Calculated properties

Crystal  Space group  Functional  Result  experiment
orthorhombic indium monoantimonide  #51  r2SCAN+rVV10  volume 35.5 Å³/atom  InSb (F-43m): volume = 34.12 Å³/atom (diffraction)
orthorhombic sodium ferrite  #33  HSE06 hybrid DFT  calculated band gap 4.65 eV  -
triclinic Ni2HfO5  #1  r2SCAN+U  formation energy -1.92 eV/atom  -
monoclinic Mn5Fe2S8  #8  r2SCAN meta-GGA  gain of a non-collinear order over the lowest collinear one 2.3 meV per magnetic atom; gain of a non-collinear order with the crystal held 1.5 meV per magnetic atom; gain of a non-coplanar order over the lowest flat or collinear one 0.0 meV per magnetic atom; gain of the lowest order found, collinear or not, over the try's own 2.3 meV per magnetic atom; angle between the nearest spins that lie on no one line 163 °; net moment per magnetic atom with spins free to turn 1.53 μB  -
tetragonal La4YTi4N10  #139  r2SCAN meta-GGA  net magnetic moment 0.00 μB/atom  -
orthorhombic rubidium fluoroborate  #62  DD-RSH-CAM with spin-orbit coupling  calculated excess of the least direct gap over the band gap by DD-RSH-CAM 0.03 eV  -
trigonal Hf2Zr2Mn6InGa  #164  r2SCAN meta-GGA  energy above competing phases 40 meV/atom; states at Fermi level 0.78 per eV per atom  -
Nd2CuAlO6  P21/c  r2SCAN meta-GGA  shear modulus 95 GPa; Young's modulus 241 GPa  -